Calculations on monoclinic Cs3KAg2Sb2 (Pm, no. 6) with LDA yield an atomic volume of 36.5 Å³ per atom.

Measurements on Ag2CO3 (P21/m) find an optical gap of 2.36 eV (from a Tauc plot for an indirect gap, at an unstated temperature, by diffuse reflectance, on a powder). Calculations on monoclinic Ag2CO3 (P21/m, no. 11) (+1% axial strain in the [001] direction) with HSE06 yield a calculated band gap Eg of 2.08 eV.

With PBEsol, we obtain for MgY2HfO6 (R3) (remark: doubtful) a directional harmonic mean hole mass ⟨1/mh*⟩⁻¹ of 1.428 m₀.

With HSE06, we obtain for tetragonal Zr3C2 (P4/mbm, no. 127) a K0 of 178 GPa.

With HSE06, we obtain for cubic Ce3FeIn (Pm-3m, no. 221) (remark: doubtful: it includes the strain energy of another functional's geometry) a formation energy per atom of -0.02 eV/atom.

Experiment gives LuPO4 (I41/amd) a formation enthalpy of -1956 kJ/mol (powder, 298.15 K, oxide-melt solution calorimetry). With PBEsol+D3, we obtain for tetragonal LuPO4 (P4/nbm, no. 125) (remark: doubtful: it includes the strain energy of another functional's geometry) a formation energy per atom of -3.08 eV/atom.

With r2SCAN, we obtain for tetragonal FeIr9Cu2 (P4/mmm, no. 123) a mean density of states in a window of roughly ±0.4 eV centred on EF of 1.125 states/eV per atom, a spin polarization P close to the Fermi level of 0.39 % and a maximum local spin moment of 3.113 Bohr magnetons.

In the lab, unstrained Ag (P63/mmc) shows a volume of 18.04 Å³/atom (diffraction). Calculations on 4H-Ag (-3% axial strain in the [0001] direction) with revTPSS yield an atomic volume of 16.5 Å³ per atom.